| Crystal | Space group | Case | Theory | Calculated energy band gap [eV] | experimental value |
|---|---|---|---|---|---|
| CaZnOS | P6_3mc, hexagonal | +1.5% uniaxial strain along [11-20] | SCAN0 | 5.00 | unstrained CaZnOS (P63mc): band gap 4.27 eV (powder, diffuse reflectance) |